First-principles data

SiO2 in Cmcm by DFT (PBEsol) → computed smallest direct gap 5.579 eV; vs experiment: SiO2 (P42/mnm): optical gap 8.75 eV (single crystal, 290 K, optical absorption threshold)
ordered Hf₀.₇₅Zr₀.₂₅O₂ in P4̄2m by HSE06@PBE → computed smallest direct gap 6.502 eV
Ga3Al5N8 in P3m1, P3m1 order with 12% unlike pairs by DFT (PBE) → computed smallest direct gap 2.807 eV
Li₂ZrWO₆ in R3, -4.5% biaxial strain in the (0001) plane by TASK → computed smallest direct gap 4.002 eV
NaLiCu₂Se₂ in P4mm by DFT (r2SCAN) → computed smallest direct gap 0.903 eV
InAlO₃ in P6₃/mmc, +1.5% biaxial strain in the (0001) plane by DFT (PBEsol) → computed smallest direct gap 2.482 eV
Li₂BiNbO₆ in R3̄ by HSE06@PBE → computed smallest direct gap 2.959 eV
NbW₂ReS₈ in Pmm2, +1.6% uniaxial strain along [001] by HSE06@PBE → computed smallest direct gap 1.752 eV
InAl₅Sb₆ in P3m1 by RPBE → computed smallest direct gap 0.635 eV
Cs₂Se₃ in Cmc2₁ by GLLB-SC → computed smallest direct gap 1.823 eV
Zr3Si3N8 in R3 by DFT (PBE) → computed smallest direct gap 2.443 eV
SnPbSSe in Pm, -2.25% uniaxial strain along [010] by GW (G0W0@PBEsol) → computed smallest direct gap 1.017 eV
BaS in P6₃/mmc, started as NiAs type by HSE03 → computed smallest direct gap 3.161 eV; vs experiment: BaS (NaCl type, Fm-3m): smallest direct gap 3.94 eV (single crystal, 2 K, direct gap at X point)
In₂GaAlSbAs₃ in Pmm2, +2% uniaxial strain along [010] by hybrid DFT (HSE06) → computed smallest direct gap 0.901 eV
wurtzite GaP by DFT (PBE) → computed smallest direct gap 1.286 eV; vs experiment: GaP (P63mc): band gap 2.19 eV (nanostructure, film, 10 K, photoluminescence excitation)
In2AlN3 in Immm, on the lattice of Sc2AlN3 by LDA (VWN) → computed smallest direct gap 1.506 eV